Computed values

1. In4AsSbP2 (Amm2): PET-OMat-S+D3(BJ) (machine-learned potential) longitudinal wave velocity of the polycrystalline aggregate 4.084 km s⁻¹, isotropic aggregate VS 2.199 km s⁻¹, ΘD (elastic) 239.1 K
2. Cd2ZnMg3Te6 (Cm): PBEsol longitudinal wave velocity of the polycrystalline aggregate 3.504 km s⁻¹, isotropic aggregate VS 1.705 km s⁻¹, ΘD (elastic) 178.4 K
3. InAlGaN3 (Cc): SevenNet-0 (machine-learned potential) longitudinal wave velocity of the polycrystalline aggregate 7.045 km s⁻¹, isotropic aggregate VS 3.849 km s⁻¹, ΘD (elastic) 549.7 K
4. In4HgMgS8 (F-43m): r2SCAN longitudinal wave velocity of the polycrystalline aggregate 4.670 km s⁻¹, isotropic aggregate VS 2.276 km s⁻¹, ΘD (elastic) 267.8 K
5. Si3Sn2Ge (Cm): GFN1-xTB (tight binding) longitudinal wave velocity of the polycrystalline aggregate 5.139 km s⁻¹, isotropic aggregate VS 2.628 km s⁻¹, ΘD (elastic) 297.9 K
6. SnSiGe4N8 (Pm): PBEsol longitudinal wave velocity of the polycrystalline aggregate 6.677 km s⁻¹, isotropic aggregate VS 3.639 km s⁻¹, ΘD (elastic) 519.6 K
7. Ga6As5N (P31m): MACE-MPA-0+D3(BJ) (machine-learned potential) longitudinal wave velocity of the polycrystalline aggregate 4.534 km s⁻¹, isotropic aggregate VS 2.438 km s⁻¹, ΘD (elastic) 295.9 K
8. pyrite-type stannic oxide (Pa-3): PBEsol longitudinal wave velocity of the polycrystalline aggregate 6.866 km s⁻¹, isotropic aggregate VS 3.756 km s⁻¹, ΘD (elastic) 557.8 K; vs measured: SnO2 (P42/mnm): Debye temperature = 570 K; SnO2 (cassiterite, P42/mnm): longitudinal speed of sound = 6.95 km/s; SnO2 (rutile, P42/mnm): transverse speed of sound = 3.84 km/s
9. zinc-blende GaN (F-43m): SevenNet-l3i5 (machine-learned potential) longitudinal wave velocity of the polycrystalline aggregate 7.056 km s⁻¹, isotropic aggregate VS 3.888 km s⁻¹, ΘD (elastic) 567.2 K; vs measured: GaN (P63mc): longitudinal speed of sound = 7.799 km/s (single crystal, average of measured single-crystal elastic constants), transverse speed of sound = 4.44 km/s (from the single-crystal elastic constants), Debye temperature = 600 K (298 K)
10. GaAl2In3N6 (P31m): PET-OMat-S (machine-learned potential) longitudinal wave velocity of the polycrystalline aggregate 6.610 km s⁻¹, isotropic aggregate VS 3.711 km s⁻¹, ΘD (elastic) 516.8 K
11. AlGaIn4N6 (Cm): PET-OMAD-S (machine-learned potential) longitudinal wave velocity of the polycrystalline aggregate 6.108 km s⁻¹, isotropic aggregate VS 3.248 km s⁻¹, ΘD (elastic) 450.5 K
12. NaCl-type tin monotelluride: PBE longitudinal wave velocity of the polycrystalline aggregate 3.538 km s⁻¹, isotropic aggregate VS 2.104 km s⁻¹, ΘD (elastic) 216.5 K; vs measured: longitudinal speed of sound = 3250 m/s (ultrasonic pulse echo), transverse speed of sound = 1750 m/s (ultrasonic pulse echo), Debye temperature = 132 K (cubic)